First-principles data

crystal	symmetry	system	functional	V/N [Å³ per atom]	expt.
rhombohedral In2N4ScY	R3m, rhombohedral	+1% biaxial strain parallel to (0001)	PBEsol	12.8	-
cubic Ag	Im-3m, cubic	2.5 GPa	r2SCAN	17.0	Ag (Fm-3m) at ambient pressure: volume 17.05 Å³/atom (293 K, diffraction)
triclinic C10H8BCl2N2	P-1, triclinic	1 GPa	HSE06+D3	10.4	C10H8BCl2N2 (P-1) at ambient pressure: volume 11.18 Å³/atom (100 K, diffraction)
NiIn2O4	Fd-3m	no spin	PBEsol	12.5	-
tetragonal Cu6IrNi	P4/mmm, tetragonal	-	PET-OMat-S (machine-learned potential)	12.1	-
hexagonal Ni3P	P6_322, hexagonal	-	vdW-DF3-opt2	12.1	Ni3P (I-4): volume 10.98 Å³/atom (diffraction)
KrF2	P42/mnm	at 4 GPa	PBEsol+D3(BJ)	16.8	-
trigonal CaF6Mn	P312, trigonal	-	HSE06	13.9	-
orthorhombic CaCu2O3	Pmmn, orthorhombic	+0.5% biaxial strain parallel to (001)	PBEsol	12.1	-
orthorhombic CuPtRuTi	Pmmm, orthorhombic	6 GPa	LDA+SOC	12.9	-
CaFe6Ni3As5	P63/mmc	-	PBE	14.9	-
trigonal Mo2Se8TiW	P3m1, trigonal	+2.4% uniaxial deformation along [11-20]	BEEF-vdW	23.0	-